Computed values

* FeBe4Ge (space group F-43m): r2SCAN lattice parameter along the a axis 5.936 angstrom, volumetric mass density 5.226 g/cm³, mean nearest-neighbour (NN) spacing 2.207 angstrom
* Cr2ScGe2 (space group I4/mmm), -1% equibiaxial strain in (001): r2SCAN lattice parameter along the a axis 3.869 angstrom, cell parameter along the c axis 11.08 angstrom, volumetric mass density 5.888 g/cm³, mean nearest-neighbour (NN) spacing 2.551 angstrom, smallest first-neighbour distance of scandium 2.985 angstrom, longest center-to-vertex distance in the Sc coordination polyhedron 3.380 angstrom
* Sn2Pb4Te3Se3 (space group C2/m): r2SCAN lattice parameter along the a axis 23.19 angstrom, unit-cell parameter b 4.464 angstrom, cell parameter along the c axis 7.689 angstrom, volumetric mass density 7.452 g/cm³, mean nearest-neighbour (NN) spacing 3.113 angstrom, β (conventional cell) 109.3 deg
* Ga8LaSr (space group C2/m), +1.5% equibiaxial strain in (001): r2SCAN lattice parameter along the a axis 11.45 angstrom, unit-cell parameter b 4.532 angstrom, cell parameter along the c axis 8.775 angstrom, volumetric mass density 6.226 g/cm³, mean nearest-neighbour (NN) spacing 2.719 angstrom, smallest first-neighbour distance of gallium 2.515 angstrom
* PdMnSeS3 (space group Cm), +0.8% axial strain in the [010] direction: r²SCAN+rVV10 lattice parameter along the a axis 12.35 angstrom, unit-cell parameter b 3.519 angstrom, cell parameter along the c axis 6.020 angstrom, volumetric mass density 4.891 g/cm³, mean nearest-neighbour (NN) spacing 2.371 angstrom, smallest first-neighbour distance of palladium 2.391 angstrom
* C6H11NO2 (space group P-1), +1.5% axial strain in the [010] direction: r²SCAN+D3(BJ) lattice parameter along the a axis 5.047 angstrom, unit-cell parameter b 6.434 angstrom, cell parameter along the c axis 10.78 angstrom, volumetric mass density 1.406 g/cm³, mean nearest-neighbour (NN) spacing 1.106 angstrom, smallest first-neighbour distance of oxygen 1.257 angstrom [measured: C6H11NO2 (P-1): a = 5.123, b = 6.374, c = 10.931 Å (293 K, X-ray diffraction, on the paper's own axes)]
* In4Ag3Ni5 (space group P3m1), +1.5% axial strain in the [11-20] direction: r2SCAN lattice parameter along the a axis 4.369 angstrom, cell parameter along the c axis 11.08 angstrom, volumetric mass density 9.630 g/cm³, mean nearest-neighbour (NN) spacing 2.636 angstrom, smallest first-neighbour distance of silver 2.620 angstrom, longest center-to-vertex distance in the Ag coordination polyhedron 3.309 angstrom
* IrAgCu2Al4 (space group P3m1): r2SCAN lattice parameter along the a axis 4.196 angstrom, cell parameter along the c axis 7.843 angstrom, volumetric mass density 7.430 g/cm³, mean nearest-neighbour (NN) spacing 2.526 angstrom, smallest first-neighbour distance of copper 2.513 angstrom, longest center-to-vertex distance in the Cu coordination polyhedron 3.223 angstrom
* Hf2CuCeN4 (space group Cmcm): PBEsol lattice parameter along the a axis 3.239 angstrom, unit-cell parameter b 10.75 angstrom, cell parameter along the c axis 11.00 angstrom, volumetric mass density 10.70 g/cm³, mean nearest-neighbour (NN) spacing 2.076 angstrom, smallest first-neighbour distance of hafnium 2.101 angstrom
* Ca3GeO (space group Imma), +1% axial strain in the [100] direction: HSE06 lattice parameter along the a axis 6.733 angstrom, unit-cell parameter b 9.414 angstrom, cell parameter along the c axis 6.676 angstrom, volumetric mass density 3.279 g/cm³, mean nearest-neighbour (NN) spacing 2.519 angstrom, smallest first-neighbour distance of calcium 2.365 angstrom [measured: Ca3GeO (Imma): a = 6.69, b = 9.45, c = 6.69 Å (powder X-ray diffraction, on the paper's own axes)]
* PbSnO3 (space group I4/mcm), +0.75% biaxial strain in the (001) plane: HSE06 lattice parameter along the a axis 5.750 angstrom, cell parameter along the c axis 8.205 angstrom, volumetric mass density 9.156 g/cm³, mean nearest-neighbour (NN) spacing 2.175 angstrom, smallest first-neighbour distance of lead 2.639 angstrom, longest center-to-vertex distance in the Pb coordination polyhedron 2.875 angstrom [measured: unstrained PbSnO3 (phase not stated): density 8.1 g/cm³]
* hexagonal Mn3Sn (space group P63/mmc), at 2 GPa: r2SCAN lattice parameter along the a axis 5.698 angstrom, cell parameter along the c axis 4.562 angstrom, volumetric mass density 7.341 g/cm³, mean nearest-neighbour (NN) spacing 2.803 angstrom [measured: Mn3Sn (Ni3Sn (D0_19) type, P63/mmc) at ambient pressure: a = 5.674, c = 4.537 Å (Sn-saturated at 475-635 C, X-ray diffraction)]
* Bi2SnIn9 (space group P4/mmm), +0.5% equibiaxial strain in (001): r2SCAN lattice parameter along the a axis 4.611 angstrom, cell parameter along the c axis 15.79 angstrom, volumetric mass density 7.769 g/cm³, mean nearest-neighbour (NN) spacing 3.261 angstrom, smallest first-neighbour distance of tin 3.260 angstrom, longest center-to-vertex distance in the Sn coordination polyhedron 3.421 angstrom
* RaO (space group P63/mmc): r2SCAN lattice parameter along the a axis 3.923 angstrom, cell parameter along the c axis 6.813 angstrom, volumetric mass density 8.854 g/cm³, mean nearest-neighbour (NN) spacing 2.834 angstrom
* Al4In2P3Sb3 (space group P3m1), -3% equibiaxial strain in (0001): r2SCAN lattice parameter along the a axis 4.083 angstrom, cell parameter along the c axis 21.05 angstrom, volumetric mass density 4.347 g/cm³, mean nearest-neighbour (NN) spacing 2.477 angstrom, smallest first-neighbour distance of aluminum 2.353 angstrom, longest center-to-vertex distance in the Al coordination polyhedron 2.659 angstrom
* V2Nb2S5Se3 (space group Pm), spins ferromagnetic: rev-vdW-DF2 lattice parameter along the a axis 5.766 angstrom, unit-cell parameter b 3.322 angstrom, cell parameter along the c axis 11.94 angstrom, volumetric mass density 4.974 g/cm³, mean nearest-neighbour (NN) spacing 2.424 angstrom, β (conventional cell) 90.41 deg
* MoSeTe (space group Cm), -1.5% equibiaxial strain in (100): r²SCAN+rVV10 lattice parameter along the a axis 28.28 angstrom, unit-cell parameter b 3.373 angstrom, cell parameter along the c axis 5.836 angstrom, volumetric mass density 7.356 g/cm³, mean nearest-neighbour (NN) spacing 2.588 angstrom, smallest first-neighbour distance of tellurium 2.697 angstrom
* GaInAg4 (space group Cmcm): r2SCAN lattice parameter along the a axis 8.641 angstrom, unit-cell parameter b 10.99 angstrom, cell parameter along the c axis 4.570 angstrom, volumetric mass density 9.428 g/cm³, mean nearest-neighbour (NN) spacing 2.798 angstrom, smallest first-neighbour distance of gallium 2.661 angstrom
* BrI (space group Cmcm): HSE06+D3 lattice parameter along the a axis 7.464 angstrom, unit-cell parameter b 5.304 angstrom, cell parameter along the c axis 8.497 angstrom, volumetric mass density 4.084 g/cm³, mean nearest-neighbour (NN) spacing 2.713 angstrom, smallest first-neighbour distance of bromine 2.713 angstrom [measured: BrI (orthorhombic, Cmc21): density 4.416 g/cm³ (279 K)]
* NaNCO (space group Cmcm), at 8 GPa: HSE06+D3 lattice parameter along the a axis 3.133 angstrom, unit-cell parameter b 10.58 angstrom, cell parameter along the c axis 5.666 angstrom, volumetric mass density 2.299 g/cm³, mean nearest-neighbour (NN) spacing 1.471 angstrom, Na-site bond length averaged over the 2 nearest neighbours 2.300 angstrom
* CrPt6Cu (space group Fm-3m): PBEsol lattice parameter along the a axis 7.694 angstrom, volumetric mass density 18.76 g/cm³, mean nearest-neighbour (NN) spacing 2.720 angstrom, smallest first-neighbour distance of chromium 2.720 angstrom, longest center-to-vertex distance in the Cr coordination polyhedron 2.720 angstrom
* C4H4GaI3N2 (space group P-1), -1.6% biaxial strain in the (001) plane: r²SCAN+D3(BJ) lattice parameter along the a axis 7.082 angstrom, unit-cell parameter b 9.215 angstrom, cell parameter along the c axis 9.511 angstrom, volumetric mass density 3.291 g/cm³, mean nearest-neighbour (NN) spacing 1.494 angstrom, smallest first-neighbour distance of hydrogen 1.082 angstrom [measured: C4H4GaI3N2 (P-1): a = 7.149, b = 9.399, c = 9.517 Å (single crystal, 123 K, single-crystal X-ray diffraction, on the paper's own axes)]
* ZnCa2NSb (space group P2_1/m), +0.5% equibiaxial strain in (100): HSE06 lattice parameter along the a axis 6.936 angstrom, unit-cell parameter b 4.046 angstrom, cell parameter along the c axis 8.331 angstrom, volumetric mass density 4.205 g/cm³, mean nearest-neighbour (NN) spacing 2.251 angstrom, smallest first-neighbour distance of antimony 2.577 angstrom
* Pt7Mn3 (space group C2/m), -3% axial strain in the [010] direction: r2SCAN lattice parameter along the a axis 14.39 angstrom, unit-cell parameter b 3.811 angstrom, cell parameter along the c axis 5.577 angstrom, volumetric mass density 17.00 g/cm³, mean nearest-neighbour (NN) spacing 2.709 angstrom, smallest first-neighbour distance of platinum 2.692 angstrom
* Pd2GdSi2 (space group I4/mmm), -4.5% axial strain in the [001] direction: PBEsol lattice parameter along the a axis 4.197 angstrom, cell parameter along the c axis 9.489 angstrom, volumetric mass density 8.471 g/cm³, mean nearest-neighbour (NN) spacing 2.525 angstrom, smallest first-neighbour distance of palladium 2.428 angstrom, longest center-to-vertex distance in the Pd coordination polyhedron 2.428 angstrom
* Zr3HfN4 (space group C2/m), -1.5% axial strain in the [100] direction: r2SCAN lattice parameter along the a axis 10.56 angstrom, unit-cell parameter b 3.243 angstrom, cell parameter along the c axis 5.622 angstrom, volumetric mass density 8.900 g/cm³, mean nearest-neighbour (NN) spacing 2.252 angstrom, smallest first-neighbour distance of nitrogen 2.232 angstrom
* corundum-type V2O3 (space group R-3c), at 3 GPa: r2SCAN lattice parameter along the a axis 4.959 angstrom, cell parameter along the c axis 13.99 angstrom, volumetric mass density 5.012 g/cm³, mean nearest-neighbour (NN) spacing 1.964 angstrom, smallest first-neighbour distance of oxygen 1.964 angstrom, longest center-to-vertex distance in the O coordination polyhedron 2.061 angstrom [measured: V2O3 (R-3c) at ambient pressure: a = 4.952, c = 14.002 Å (diffraction); V2O3 (karelianite, R-3c) at ambient pressure: density 5.021 g/cm³ (X-ray density from cell volume, diffraction)]
* orthorhombic antiperovskite Sr3SiO, +2.4% equibiaxial strain in (001): r2SCAN lattice parameter along the a axis 7.324 angstrom, unit-cell parameter b 10.35 angstrom, cell parameter along the c axis 7.025 angstrom, volumetric mass density 3.828 g/cm³, mean nearest-neighbour (NN) spacing 2.706 angstrom, smallest first-neighbour distance of silicon 3.200 angstrom [measured: Sr3SiO (Pnma): a = 7.117 Å (structure determination, on the paper's own axes)]
* NiRb2F5 (space group P4/mmm), spin-restricted: r2SCAN lattice parameter along the a axis 6.000 angstrom, cell parameter along the c axis 3.962 angstrom, volumetric mass density 3.779 g/cm³, mean nearest-neighbour (NN) spacing 2.113 angstrom
* YFe2Ge2 (space group I4/mmm): PBEsol lattice parameter along the a axis 3.951 angstrom, volumetric mass density 7.418 g/cm³, mean nearest-neighbour (NN) spacing 2.462 angstrom, smallest first-neighbour distance of iron 2.308 angstrom, longest center-to-vertex distance in the Fe coordination polyhedron 2.308 angstrom [measured: a = 3.968, c = 10.463 Å (ThCr2Si2-type tetragonal, X-ray powder diffraction refinement)]
* SnBi2CaO6 (space group R3): r2SCAN lattice parameter along the a axis 5.894 angstrom, cell parameter along the c axis 14.80 angstrom, volumetric mass density 7.526 g/cm³, mean nearest-neighbour (NN) spacing 2.150 angstrom
* SnGa3Zn4Sr2 (space group P-4m2), -1.2% equibiaxial strain in (110): r2SCAN lattice parameter along the a axis 4.395 angstrom, cell parameter along the c axis 10.82 angstrom, volumetric mass density 6.080 g/cm³, mean nearest-neighbour (NN) spacing 2.712 angstrom, smallest first-neighbour distance of strontium 3.312 angstrom, longest center-to-vertex distance in the Sr coordination polyhedron 3.573 angstrom